We ran MACE-MPA-0 (machine-learned potential) on trigonal Cd<sub>4</sub>HgZnTe<sub>6</sub> in P3m1, No. 156 and found that its lowest zone-centre optic mode frequency (negative when imaginary) is 16.93 cm⁻¹.
We ran r2SCAN+D3(BJ)-ATM on orthorhombic RbNaAuBi in Ama2, No. 40 and found that its lowest zone-centre optic mode frequency (negative when imaginary) is 27.65 cm⁻¹.
When trigonal Fe<sub>2</sub>Si in P-3m1, No. 164 (+1.5% shear, axes [0001] and [11-20]) is calculated with CHGNet 0.3.0 (machine-learned potential), the lowest zone-centre optic mode frequency (negative when imaginary) is 59.80 cm⁻¹.
When anti-ReO3 Cu<sub>3</sub>N (biaxial ε<sub>∥</sub> = +2.4%, (110) plane) is calculated with r²SCAN, the lowest zone-centre optic mode frequency (negative when imaginary) is 86.40 cm⁻¹.
We ran GGA-PBEsol on tetragonal Li<sub>2</sub>InGaSe<sub>4</sub> in I-42m, No. 121 and found that its lowest zone-centre optic mode frequency (negative when imaginary) is 63.08 cm⁻¹.
When ZrNb4 in C2/m (on the lattice of TiNb4) is calculated with HSE, the lowest zone-centre optic mode frequency (negative when imaginary) is 49.79 cm⁻¹.
We ran PET-OMAD-S (machine-learned potential) on orthorhombic Hg<sub>2</sub>ZnSeTe<sub>2</sub> in Imm2, No. 44 and found that its lowest zone-centre optic mode frequency (negative when imaginary) is 15.35 cm⁻¹.
When tetragonal Ca<sub>2</sub>InGaN<sub>2</sub> in P4mm, No. 99 (pressurized to 3 GPa) is calculated with r²SCAN, the lowest zone-centre optic mode frequency (negative when imaginary) is 111.0 cm⁻¹.
When rhombohedral RuCuBi<sub>2</sub>O<sub>6</sub> in R3, No. 146 is calculated with r²SCAN (remark: not the ground state; doubtful), the lowest zone-centre optic mode frequency (negative when imaginary) is 84.64 cm⁻¹.
When rhombohedral Pb<sub>4</sub>CdSe<sub>2</sub>Te<sub>3</sub> in R3m, No. 160 is calculated with r²SCAN, the lowest zone-centre optic mode frequency (negative when imaginary) is 27.97 cm⁻¹.
When theta-Al<sub>2</sub>O<sub>3</sub> (biaxial ε<sub>∥</sub> = -2%, (001) plane) is calculated with GGA-PBEsol, the lowest zone-centre optic mode frequency (negative when imaginary) is 182.3 cm⁻¹, the direction-averaged optical dielectric constant is 3.206 and the mean long-wavelength refractive index is 1.791. Experimentally, unstrained Al2O3 (R-3c) has an electronic permittivity of 3.1 (single crystal, 300 K). Experimentally, unstrained Al2O3 (phase not stated) has a refractive index of 1.76 (mean index).
We ran PET-OMat-S (machine-learned potential) on rhombohedral Mg<sub>2</sub>BeZnS<sub>4</sub> in R3m, No. 160 and found that its lowest zone-centre optic mode frequency (negative when imaginary) is 30.84 cm⁻¹, its κ<sub>l</sub>,avg (300 K) is 7.522 W/mK, its κ<sub>lat</sub> ⊥ c at 300 K is 9.049 W/mK, its c-axis lattice thermal conductivity at 300 K is 4.469 W/mK and its average lattice thermal conductivity of the isotopically pure crystal at 300 K is 7.738 W/mK.
We ran GGA-PBEsol on orthorhombic FrLiS in Cmcm, No. 63 and found that its lowest zone-centre optic mode frequency (negative when imaginary) is -69.65 cm⁻¹, its direction-averaged optical dielectric constant is 3.598 and its mean long-wavelength refractive index is 1.897.
When orthorhombic Li<sub>2</sub>SnO<sub>3</sub> in Cmc2<sub>1</sub>, No. 36 is calculated with rigid-ion Morse (force field), the lowest zone-centre optic mode frequency (negative when imaginary) is 46.49 cm⁻¹.
We ran WC on tetragonal CuIn<sub>2</sub>PSe<sub>2</sub> in I-4m2, No. 119 and found that its lowest zone-centre optic mode frequency (negative when imaginary) is 44.53 cm⁻¹.
We ran r²SCAN on cubic MgIrRhAl in F-43m, No. 216 and found that its lowest zone-centre optic mode frequency (negative when imaginary) is 181.0 cm⁻¹, its electron-phonon coupling strength λ is 0.107 and its 300 K electron mean free path is 46.39 nm.
We ran r²SCAN on tetragonal Ti<sub>2</sub>CrH<sub>2</sub> in I4/mmm, No. 139 and found that its lowest zone-centre optic mode frequency (negative when imaginary) is 190.6 cm⁻¹.
When orthorhombic Lu<sub>2</sub>AlSi<sub>2</sub> in Immm, No. 71 is calculated with PET-OMat-S (machine-learned potential), the lowest zone-centre optic mode frequency (negative when imaginary) is 94.20 cm⁻¹.
We ran PET-OMat-S (machine-learned potential) on orthorhombic Hg<sub>2</sub>TiSe<sub>2</sub>S<sub>2</sub> in Fmm2, No. 42 and found that its lowest zone-centre optic mode frequency (negative when imaginary) is 23.86 cm⁻¹.
We ran PET-OMAD-S (machine-learned potential) on orthorhombic RbPSSe<sub>2</sub> in Immm, No. 71 and found that its lowest zone-centre optic mode frequency (negative when imaginary) is 28.21 cm⁻¹.
We ran GGA-PBEsol on α-GeTe in R3m, No. 160 and found that its lowest zone-centre optic mode frequency (negative when imaginary) is 75.66 cm⁻¹, its κ<sub>l</sub>,avg (300 K) is 4.087 W/mK, its κ<sub>lat</sub> ⊥ c at 300 K is 4.386 W/mK, its c-axis lattice thermal conductivity at 300 K is 3.490 W/mK and its average lattice thermal conductivity of the isotopically pure crystal at 300 K is 4.180 W/mK. As measured, it has a thermal conductivity of 4.4 W/(m K) and a thermal conductivity of 1.75 W/(m K) (polycrystal, 295 K, less the electrons' part, laser flash).
We ran GGA-PBEsol on orthorhombic-I HfO<sub>2</sub> in Pbca, No. 61 and found that its lowest zone-centre optic mode frequency (negative when imaginary) is 80.09 cm⁻¹, its direction-averaged optical dielectric constant is 5.163 and its mean long-wavelength refractive index is 2.272. As measured, HfO2 (phase not stated) has an electronic permittivity of 4 (from refractive index squared) and a refractive index of 1.95 (infrared).
When cubic Cu<sub>3</sub>AsS<sub>4</sub> in P-43m, No. 215 is calculated with HSE, the lowest zone-centre optic mode frequency (negative when imaginary) is 67.22 cm⁻¹.
We ran vdW-DF on TiAuZn2 in F-43m and found that its lowest zone-centre optic mode frequency (negative when imaginary) is 134.4 cm⁻¹.